Calculated properties

HSE06+D3(BJ) predicts that a sheet of GeP (space group #166) (3 layers) has a calculated minimum direct band gap of 2.037 eV. Experimentally, bulk GeP (C2/m) has a band gap of 0.9 eV.
HSE12 predicts that RbCaCl₃(101) (space group #127) (6.5 Å film) has a calculated minimum direct band gap of 5.982 eV.
r2SCAN+D3(BJ)-ATM predicts that ordered Ga₀.₄Al₀.₆N(100) (space group #12) (9.8 Å film) has a calculated minimum direct band gap of 2.841 eV. In the lab, Ga0.4Al0.6N (alloy, wurtzite, P63mc) shows a band gap of 4.72 eV (film, 295 K, optical transmission).
HISS gives Ca₂LaTaO₆(010) (space group #12) (8.8 Å film) (remark: doubtful: the cells may differ in a second way, such as a distortion that only some of them made, so their differences needn't come from the stated change) a calculated minimum direct band gap of 4.338 eV.
GW (G0W0 from r2SCAN) predicts that diamond cubic Si (space group Fd-3m) has a calculated minimum direct band gap of 3.288 eV. As measured, it has a smallest direct gap of 3.45 eV (low temperature).
N12-SX gives the (010) surface of CsMgInAs2 (space group C2/m) (8.8 Å film) a calculated minimum direct band gap of 1.208 eV.
TASK predicts that a sheet of BiSBr (space group #11) (3 layers) has a calculated minimum direct band gap of 3.003 eV. When BiSBr (Pnma) is measured, the smallest direct gap is 2.03 eV (film, photothermal deflection spectroscopy).
HSE06 predicts that Pb₃S₂Se(010) (space group #11) (4.2 Å film) has a calculated minimum direct band gap of 2.490 eV.
HSE06 predicts that RbTlI₂(112̄0) (space group #160) (12.3 Å film) has a calculated minimum direct band gap of 3.583 eV.
HSE06 gives the (100) surface of CsNaPo (space group P4/nmm) (13.4 Å film) a calculated minimum direct band gap of 2.019 eV.
PBEsol gives the (001) surface of Ti4SnTe8 (space group F-43m) (5.6 Å film) (remark: doubtful: the gap is so narrow that the bands may be crossed or inverted) a calculated minimum direct band gap of 0.175 eV.
HSE06 gives Al₃As₂Sb (space group #31) a calculated minimum direct band gap of 1.291 eV.
BEEF-vdW predicts that LiSrAs(010) (space group #62) (11.2 Å film) has a calculated minimum direct band gap of 0.945 eV.
HISS gives HfSi₂C₃(100) (space group #44) (6.4 Å film) a calculated minimum direct band gap of 1.995 eV.
vdW-DF3-opt1 predicts that Cs₃AuO(101̄0) (space group #194) (13.4 Å film) has a calculated minimum direct band gap of 1.441 eV.
HSE06 predicts that In₂Se(112̄0) (space group #164) (8.1 Å film) (remark: doubtful) has a calculated minimum direct band gap of 0.414 eV.
HSEsol+SOC gives ordered Ba₀.₅Ca₀.₅AuAs(112̄0) (space group #164) (8.9 Å film) a calculated minimum direct band gap of 0.253 eV.
HSE06 predicts that SrNiH₆ (space group #166) has a calculated minimum direct band gap of 3.682 eV and a mh* (harmonic average over directions) of 0.480 m_e.
HSE06 gives BaAl₂S₄(100) (space group #125) (3.8 Å film) a calculated minimum direct band gap of 3.977 eV. As measured, bulk BaAl2S4 (cubic, Pa-3) has a band gap of 4.1 eV.
rVV10 predicts that a sheet of Na₂ZrCl₆ (space group #148) (1 layer) has a calculated minimum direct band gap of 3.752 eV.
evGW0@r2SCAN predicts that Ca₂RuH₆(111) (space group #225) (4.1 Å film) (remark: doubtful) has a calculated minimum direct band gap of 4.676 eV.
HSE06 predicts that NaPSe₃ (space group #2) has a calculated minimum direct band gap of 2.142 eV.
r2SCAN+rVV10 predicts that a sheet of Cu₂CrSe₄ (space group #111) (1 layer) has a calculated minimum direct band gap of 0.632 eV.
HSE06 predicts that ordered In₀.₅Al₀.₅As₀.₅Sb₀.₅(112̄0) (space group #160) (10.8 Å film) has a calculated minimum direct band gap of 1.463 eV.